Calculated properties

| Formula | Space group | Case | Method | Remark | Result | expt. |
|---|---|---|---|---|---|---|
| marcasite-type ruthenium diarsenide | No. 58 | - | GW (G0W0 from PBE) | doubtful: the k-points may have missed a band edge, or a crossing of bands | calculated E_gap 0.81 eV | band gap 0.69 eV (powder, temperature-dependent resistivity) |
| hexagonal TaMo₃S₈ | No. 187 | +4.5% biaxial strain in the (0001) plane | vdW-DF-cx | - | V/N 19.3 Å^3/atom | - |
| Al4Se3S | P3m1 | - | r2SCAN+rVV10 | - | harmonic average of the effective mass of holes over crystal directions 0.535 m_e; G_Hill 19.30 GPa; Young's modulus (Voigt–Reuss–Hill average) 48.26 GPa; second-order elastic constant C11 104.7 GPa; second-order elastic constant C12 28.67 GPa | - |
| trigonal CuCdInO₃ | No. 156 | at 10 GPa | DFT-r2SCAN | - | calculated E_gap 0.00 eV | - |
| Al3SbAs2 | P3m1 | - | DFT (LDA) | - | V/N 24.3 Å^3/atom | - |
| zinc-blende GaAs | F-43m | - | DFT-PBEsol | - | calculated lowest direct band-gap energy E_dir 0.425 eV | band gap 1.4 eV (zincblende) |
| trigonal Ti₂YScO₆ | No. 156 | - | SevenNet-l3i5 (machine-learned potential) | - | wavenumber of the lowest-lying optical phonon at the Brillouin zone centre (negative if imaginary) 74.73 cm^-1 | - |
| gallium(III) phosphide | - | on the lattice of AlP | DFT-PBE | - | average ε_∞ 10.73; zero-frequency electronic refractive index (directional average) 3.276; birefringence Δn (n_e − n_o) 0.000 | unstrained GaP (F-43m): electronic permittivity 9.08, refractive index 3.31 (typical value) |
| monoclinic Pt₃PdSi₄ | No. 6 | +0.75% uniaxial strain along [100] | DFT-PBE | - | average DOS within approximately ±0.2 eV of the Fermi level 0.237 states/eV per atom | - |
| monoclinic W₂Mo₅ | No. 12 | -1.5% uniaxial strain along [001] | SevenNet-l3i5 (machine-learned potential) | - | strain energy 1.768 meV atom⁻¹; σ (uniaxial, tension positive) -2.351 GPa | - |
| cubic ordered BaZr₀.₅Hf₀.₅O₃ | No. 225 | on the lattice of Ba2ZrTiO6 | DFT-PBEsol | - | B_0 222 GPa | - |
| orthorhombic ordered CoNiSb₀.₅As₁.₅ | No. 25 | at 20 GPa | SevenNet-0 (machine-learned potential) | - | V/N 13.4 Å^3/atom | - |
| tetragonal ordered GeSe₀.₅Te₀.₅ | No. 123 | - | PET-MAD-S 1.6 (machine-learned potential) | - | formation enthalpy -0.04 eV/atom | - |
| tetragonal ordered Ta₀.₅Nb₀.₅O₂ | No. 113 | - | PET-OMat-S (machine-learned potential) | - | wavenumber of the lowest-lying optical phonon at the Brillouin zone centre (negative if imaginary) 107.9 cm^-1 | - |
| orthorhombic WPtSi | No. 62 | - | DFT-PBE | - | formation enthalpy -0.28 eV/atom | - |
| orthorhombic Ba₂SrTi₃O₉ | No. 38 | +2.4% biaxial strain in the (001) plane | DFT-PBEsol | - | unit-cell parameter a 4.030 Å; b 5.753 Å; cell parameter along the c axis 16.68 Å; density ρ 5.580 g/cm³; avg. NN distance r_NN 2.065 Å; minimum distance from Sr to its nearest neighbors 2.602 Å | - |
| rhombohedral Ti₂WFe₉ | No. 160 | - | DFT-PBE | - | magnetic moment 1.29 Bohr magnetons per atom | - |
| 2H-tungsten diselenide | - | +2.4% biaxial strain in the (0001) plane, other dimensions held | PBE+D3(BJ) | - | avg. NN distance r_NN 2.552 Å; minimum distance from W to its nearest neighbors 2.552 Å; maximum distance from W to its first-shell neighbors 2.552 Å | - |
| rhombohedral ordered Hf₀.₅Zr₀.₅O₂ | No. 166 | at 8 GPa | PBE0@PBE | - | calculated E_gap 6.31 eV | - |
| ideal beta-cristobalite germania | - | -2% biaxial strain in the (110) plane | PET-OMat-S (machine-learned potential) | - | V/N 20.8 Å^3/atom | unstrained GeO2 (P42/mnm): volume 9.20 Å³/atom (diffraction) |
| monoclinic ordered Zr₀.₁₂₅Ti₀.₈₇₅N | No. 12 | +1% biaxial strain in the (001) plane | DFT-PBEsol | - | V/N 9.8 Å^3/atom | - |
| tetragonal Cs₂PbSnCl₆ | No. 83 | -2% uniaxial strain along [110] | HSE06@PBE | - | calculated lowest direct band-gap energy E_dir 1.904 eV | - |
| tetragonal CoNiIn₂ | No. 123 | - | DFT-PBEsol | - | unit-cell parameter a 3.109 Å; cell parameter along the c axis 6.113 Å; density ρ 9.759 g/cm³; avg. NN distance r_NN 2.675 Å; minimum distance from In to its nearest neighbors 2.672 Å; maximum distance from In to its first-shell neighbors 2.683 Å | - |
| CaH₂O₂ | - | isolated sheet | DFT-PBEsol | without LO-TO splitting | maximum zone-center phonon frequency (no LO-TO splitting) 3787 cm^-1 | - |
| trigonal ordered Mg₀.₅Zn₀.₅O | No. 156 | -1.2% biaxial strain in the (0001) plane | HSE06@PBE | - | calculated lowest direct band-gap energy E_dir 3.102 eV | Mg0.5Zn0.5O (alloy, P63mc): band gap 4.5 eV (film) |
| rhombohedral Sb₈Te₉ | No. 166 | +1% uniaxial strain along [11-20] | PBE+D3(BJ) | - | strain energy 0.476 meV atom⁻¹; σ (uniaxial, tension positive) 0.497 GPa | - |
| trigonal Ga₂AlPAs₂ | No. 156 | +1% biaxial strain in the (0001) plane | MACE-MPA-0 (machine-learned potential) | - | V/N 22.9 Å^3/atom | - |
| IrCu2Al6 | P2/m | - | WC | - | calculated E_gap 0.00 eV | - |
| tetragonal barium aluminum tantalate | No. 123 | - | DFT-PBE | - | V/N 13.2 Å^3/atom | - |
| orthorhombic ZrVP | No. 62 | - | RPBE | - | average DOS within approximately ±0.4 eV of the Fermi level 0.515 states/eV per atom | - |
| trigonal Sn₂GeSeTe₂ | No. 156 | - | DFT-PBE | - | calculated lowest direct band-gap energy E_dir 0.365 eV | - |
| rhombohedral TiVC | No. 160 | - | DFT-PBE | - | V/N 12.1 Å^3/atom | - |